Calculated properties

With hybrid DFT (HSE06), we obtain for orthorhombic SrTiSi2O7 (space group Cmcm) (+1.5% uniaxial strain along [001]) a calculated electronic band gap of 5.8 eV.
Calculations on cubic MgTiIrAl (space group F-43m) with hybrid DFT (HSE06) yield a calculated electronic band gap of 1.6 eV.
With DFT-LDA, we obtain for cubic YScZnNi (space group F-43m) a calculated electronic band gap of 0.0 eV.
With r2SCAN+rVV10+SOC, we obtain for trigonal Ta2TiSi2C5 (space group P3m1) (-3% biaxial strain in the (11-20) plane) a calculated electronic band gap of 0.0 eV.
Calculations on trigonal CsRbTeF6 (space group P3) with DFT-LDA yield a calculated electronic band gap of 4.7 eV.
With HISS, we obtain for rhombohedral Ba2OsBiO6 (space group R-3) (remark: not the ground state) a calculated electronic band gap of 2.8 eV.
Calculations on orthorhombic AlWN3 (space group Ama2) with GW (G₀W₀@HSE06) yield a calculated electronic band gap of 3.0 eV.
With hybrid DFT (HSE06), we obtain for A-type lanthanum sesquioxide (+1.5% uniaxial strain along [11-20]) a calculated electronic band gap of 5.3 eV. Experiment gives unstrained La2O3 (P-3m1) a band gap of 6.0 eV (approximate).
With DD-r2SCANH, we obtain for tetragonal Rb4SeTe (space group P4/mmm) a calculated electronic band gap of 3.6 eV.
Calculations on zinc-blende SiGe (space group F-43m) (+0.5% biaxial strain in the (111) plane) with DFT (PBEsol) yield a calculated electronic band gap of 0.4 eV. As measured, Si0.5Ge0.5 (alloy, amorphous) has an optical gap of 1.45 eV (film, hydrogenated a-Si,Ge:H, about 50 at.% Ge, glow discharge, Tauc plot).
With revPBE0, we obtain for Cd2SnGeP4 (space group I-4) a calculated electronic band gap of 2.1 eV.
Calculations on WPtCu (space group P4/nmm) (-1% biaxial strain in the (110) plane) with DFT (r2SCAN) yield a calculated electronic band gap of 0.0 eV.
Calculations on trigonal WTi3SSe7 (space group P3m1) with HSE06+D3(BJ) yield a calculated electronic band gap of 0.0 eV.
With BEEF-vdW, we obtain for rhombohedral In2As2STe5 (space group R3m) a calculated electronic band gap of 0.2 eV.
Calculations on orthorhombic Ga3BP3As (space group Amm2) with HSE12s+SOC yield a calculated electronic band gap of 1.5 eV.
With hybrid DFT (HSE06), we obtain for MgZnZr2Bi2 (space group Imma) a calculated electronic band gap of 0.0 eV.
With hybrid DFT (HSE06), we obtain for NaSbTe2 (space group R3m) a calculated electronic band gap of 0.9 eV. When NaSbTe2 (alloy, Fm-3m) is measured, the band gap is 0.47 eV.
With hybrid DFT (HSE06), we obtain for tetragonal CsNa2BN2 (space group I4/mmm) a calculated electronic band gap of 3.6 eV.
With DFT-LDA, we obtain for BaCdCu (space group P-6m2) a calculated electronic band gap of 0.0 eV.
With DFT (r2SCAN), we obtain for trigonal InGa3AsSb3 (space group P3m1) (on the lattice of InGa3PSb3) a calculated electronic band gap of 0.0 eV.
With PBEsol+DMFT, we obtain for cubic VZn3 (space group Fm-3m) a calculated electronic band gap of 0.0 eV.
With SOGGA11-X, we obtain for TiSnS4 (space group P-3m1) (+0.75% biaxial strain in the (0001) plane) a calculated electronic band gap of 2.9 eV.
Calculations on Sc4PSe3 (space group Pm-3m) (+2% biaxial strain in the (111) plane, other dimensions held) with HSE03 yield a calculated electronic band gap of 0.0 eV.
With PBEsol+DMFT, we obtain for tetragonal TaVCu6Zn4 (space group I4/mmm) (at 5 GPa) a calculated electronic band gap of 0.0 eV.
Calculations on rhombohedral Ti2V3Pd (space group R-3m) with hybrid DFT (HSE06) yield a calculated electronic band gap of 0.0 eV.
Calculations on In2Al2N3As (space group Pm) (-3% biaxial strain in the (001) plane) with hybrid DFT (HSE06) yield a calculated electronic band gap of 0.0 eV.
Calculations on tetragonal PdAu2Zn (space group P4mm) with DFT (r2SCAN) yield a calculated electronic band gap of 0.0 eV.
Calculations on tetragonal AgCuSc2Se4 (space group I-42m) with DFT (PBEsol) yield a calculated electronic band gap of 1.3 eV.
With HISS+SOC, we obtain for orthorhombic Ca2SnTe3 (space group Immm) (-2% uniaxial strain along [010]) a calculated electronic band gap of 1.5 eV.
Calculations on tetragonal Rb4OBrI (space group I4mm) with r2SCAN+D3(BJ)-ATM yield a calculated electronic band gap of 1.1 eV.
Calculations on orthorhombic hafnium zirconate (HfZrO4) (space group Cmmm) (+0.5% biaxial strain in the (100) plane) with PBE0 yield a calculated electronic band gap of 6.0 eV.
With QSGW, we obtain for rhombohedral ZnSc2HfO6 (space group R-3) a calculated electronic band gap of 7.5 eV.